PW91 predicts that Cs1 O12 Os4 Rb1 [I$\bar{4}$m2, no. 119] has an electronic density of states near the Fermi level (within about 0.4 eV) of 0.547 states/eV per atom.

DFT (r2SCAN) predicts that an isolated sheet of I2 Pb1 (remark: without LO-TO splitting) has a highest-frequency Γ mode without LO–TO splitting of 121 cm^-1.

DFT (r2SCAN) predicts that Al2 Ga1 In1 O6 [R3, no. 146] has an effective mass of electrons of 0.32 mₑ.

rVV10 gives Mo1 Se1 Te1 [P$\bar{6}$m2, no. 187] (+4.5% shear strain between [11-20] and [0001]) a theoretical lowest direct band-gap energy E$_{dir}$ of 0.475 eV.

DFT (r2SCAN) predicts that LiI [Fm-3m] has a B$_0$ of 21 GPa. In experiments on it, the bulk modulus is 17.26 GPa (NaCl structure, ultrasonic).

DFT (r2SCAN) predicts that Co1 Ge4 Ni7 Si4 [Pm, no. 6] (-1% biaxial strain in the (010) plane) has a volume per atom of 12 Å³ per atom.

SevenNet-l3i5 (machine-learned potential) predicts that Mn3 Pt1 [Pm$\bar{3}$m, no. 221] has a B$_0$ of 262 GPa. In experiments on it, the bulk modulus is 111 GPa.

GFN1-xTB (tight binding) predicts that GaAl3As4 [Pmm2] has a volume per atom of 22 Å³ per atom.

DFT (PBEsol) predicts that B1 Ga2 Ni3 Ti3 [Amm2, no. 38] (+2% biaxial strain in the (001) plane) has an a of 3.043 Å, a b lattice parameter of 11.72 Å, a c of 6.498 Å, a ρ of 6.732 g cm⁻³, a mean nearest-neighbour (NN) spacing of 2.324 Å and a shortest bond length from Ga to its first coordination sphere of 2.422 Å.

DFT (PBEsol) gives Fe2PtNi [P4mm] (+1% uniaxial strain along [001]) an a of 2.601 Å, a c of 21.67 Å, a ρ of 12.42 g cm⁻³, a mean nearest-neighbour (NN) spacing of 2.529 Å, a shortest bond length from Fe to its first coordination sphere of 2.490 Å and a longest Fe bond length in the first coordination shell of 2.665 Å.

DFT (r2SCAN) predicts that Ti4CN3 [C2/m] (+1.2% biaxial strain in the (001) plane) has an electronic density of states near the Fermi level (within about 0.2 eV) of 0.358 states/eV per atom.

PET-OMat-S (machine-learned potential) predicts that CSi3 [P-4m2] has a volume per atom of 15 Å³ per atom.

DFT (PBEsol) predicts that Au3 Bi1 [Fm$\bar{3}$m, no. 225] has a frequency of the lowest Γ-point optical mode (negative values denote imaginary frequencies) of 57.81 cm^-1.

DFT (PBE) predicts that C3 Ge1 Ta4 [P$\bar{4}$3m, no. 215] has an electronic density of states near the Fermi level (within about 0.2 eV) of 0.364 states/eV per atom.

rev-vdW-DF2 gives orthorhombic perovskite RbNbO$_3$ (-1.2% uniaxial strain along [001]) a theoretical lowest direct band-gap energy E$_{dir}$ of 2.975 eV.

MACE-MPA-0 (machine-learned potential) predicts that Cd1 Mg1 Te4 Zn2 [Pmm2, no. 25] has a volume per atom of 33 Å³ per atom.

PET-MAD-S 1.6+D3(BJ) (machine-learned potential) gives Ga5P3As2 [R3m] a volume per atom of 21 Å³ per atom.

DFT (PBE) gives zinc-blende GaAs [F$\bar{4}$3m, no. 216] (-1% uniaxial strain along [001]) a ρ of 5.026 g cm⁻³, a mean nearest-neighbour (NN) spacing of 2.494 Å, a shortest bond length from Ga to its first coordination sphere of 2.494 Å, a longest Ga bond length in the first coordination shell of 2.494 Å and a mean transverse strain ε$_{trans}$ of 0.309 %. In the lab, unstrained GaAs (cubic, F-43m) shows a density of 5.32 g/cm³ (298 K).

DFT (PBEsol) predicts that B2 SiRu (+1.6% biaxial strain in the (001) plane, other dimensions held) has an electronic density of states near the Fermi level (within about 0.2 eV) of 0.126 states/eV per atom, an energy relative to the unstrained structure of 12.77 meV/atom and an average in-plane normal stress (+ tensile, − compressive) of 10.03 GPa.

DFT (PBE) predicts that Nb2 W3 [Fmmm, no. 69] (on the lattice of W3Mo2) has an electronic density of states near the Fermi level (within about 0.2 eV) of 0.507 states/eV per atom.

r2SCAN+D3(BJ)-ATM predicts that Al1 Cl3 [C2/m, no. 12] has a volume per atom of 22 Å³ per atom. Experiment gives it a volume of 22.09 Å³/atom (diffraction).

GFN1-xTB (tight binding) predicts that AlB3N3P [Cm] (+3% biaxial strain in the (001) plane) (remark: doubtful) has an effective mass of electrons of 0.75 mₑ.

PET-OMat-S (machine-learned potential) gives C2 Hf1 Si1 [P6$_3$mc, no. 186] (remark: without LO-TO splitting) a highest-frequency Γ mode without LO–TO splitting of 824 cm^-1.

GFN1-xTB (tight binding) gives Mo1 S5 Se1 W2 [Cm, no. 8] (+2% uniaxial strain along [010]) (remark: doubtful) an effective mass of electrons of 0.86 mₑ.

RPBE gives Lu1 O8 Ta2 Y1 [C2, no. 5] a directional harmonic mean hole mass ⟨1/m$_h$*⟩⁻¹ of 1.892 mₑ.

WC predicts that Ba1 O3 Ti1 [Pm$\bar{3}$m, no. 221] (on the lattice of SrTiO3) has a theoretical bandgap energy of 1.9 eV. In the lab, unstrained Ba1 O3 Ti1 (Pm-3m) shows a band gap of 3.41 eV (thermal gap from high-temperature equilibrium conductivity (above 600 C), conductivity minimum vs PO2).

DFT (LDA) gives Re1 S2 Se2 W1 [P3m1, no. 156] (remark: doubtful: it includes the strain energy of another functional's geometry) a formation energy of -0.5 eV/atom.

DFT (PBE) predicts that alpha-Rh$_2$O$_3$ (+1.5% biaxial strain in the (10-10) plane) has an effective mass of electrons of 2.29 mₑ.

DFT (PBE) gives Mg1 S5 Zn4 [R3m, no. 160] a volume per atom of 21 Å³ per atom.

r2SCAN+D3(BJ) predicts that bulk Janus 3R-MoSSe has a theoretical bandgap energy of 0.9 eV. As measured, MoSSe (P3m1) has an optical gap of 1.68 eV (film, 1 layer, photoluminescence).

DFT (LDA) predicts that CuPt-ordered InAlP2 [R3m] (-3% biaxial strain in the (0001) plane) has an energy relative to the unstrained structure of 21.73 meV/atom and an average in-plane normal stress (+ tensile, − compressive) of -5.305 GPa.

DFT (PBEsol) gives Ti1 W6 [Fmmm, no. 69] (-1.2% biaxial strain in the (001) plane) an a of 3.111 Å, a b lattice parameter of 4.420 Å, a c of 31.52 Å, a ρ of 17.64 g cm⁻³, a mean nearest-neighbour (NN) spacing of 2.703 Å and a shortest bond length from W to its first coordination sphere of 2.703 Å.